First-principles data

MnPd2Ge in Cmcm by MGGAC => DOS near EF (about ±0.4 eV) 0.353 states/eV per atom, electron spin polarization in an energy window around EF -11.51 %, maximum local spin moment 4.164 μB
VSnO4 in #65, (1+1) SL by PBEsol+DMFT => largest screened d-shell local moment in the paramagnetic phase 1.008 μB, max. d-shell μ_inst 1.538 μB
VFeNi2 in #123 by PET-OMat-S (machine-learned potential) => elastic stiffness c44 144.5 GPa, maximum zone-centre phonon frequency ω_max of the modelled cell 270.4 1/cm, Hill-averaged Poisson ratio 0.236, polycrystalline P-wave velocity 6.131 km/s, isotropic aggregate VS 3.605 km/s, θD from elastic constants 529.8 K
YSeS in Pmmm, 1 + 1 superlattice by r²SCAN => onset of the high-absorption region (α ≥ 10/μm) 3.180 eV, optical reflectivity at a wavelength of 589 nm 24.77 %, index of refraction n for 589 nm light 2.977, extinction coefficient at 589 nm 0.115, index of refraction n for 193 nm light 2.051, extinction coefficient at 193 nm 1.858
D03 Fe3Ge by HLE17 => magnetic moment 1.77 μB/atom; vs expt.: saturation moment per atom 1.323 μB (saturation magnetisation)
Hf2CrZn in #123 by r²SCAN+rVV10 => DOS near EF (about ±0.4 eV) 1.020 states/eV per atom
Hf2Ti2In in #47, (1+1) SL by WC => DOS near EF (about ±0.4 eV) 1.273 states/eV per atom
chalcopyrite CuGaS2 by r²SCAN => onset of the high-absorption region (α ≥ 10/μm) 2.455 eV, optical reflectivity at a wavelength of 589 nm 26.37 %, index of refraction n for 589 nm light 3.096, extinction coefficient at 589 nm 0.205, index of refraction n for 193 nm light 2.448, extinction coefficient at 193 nm 1.781; vs expt.: refractive index 2.67 (chalcopyrite)
CaMgSbI, nanosheet by HSEsol => valence band maximum below the vacuum level 5.62 eV
ordered AlSiSb0.5P0.5 in #7, (2+2) SL by r²SCAN => cell volume per atom 23.1 Å³ per atom
Zr2Fe3W in #166 by PBEsol+DMFT => calculated band gap Eg 0.00 eV
MoAl5 in P6322 by HSE => calculated band gap Eg 0.00 eV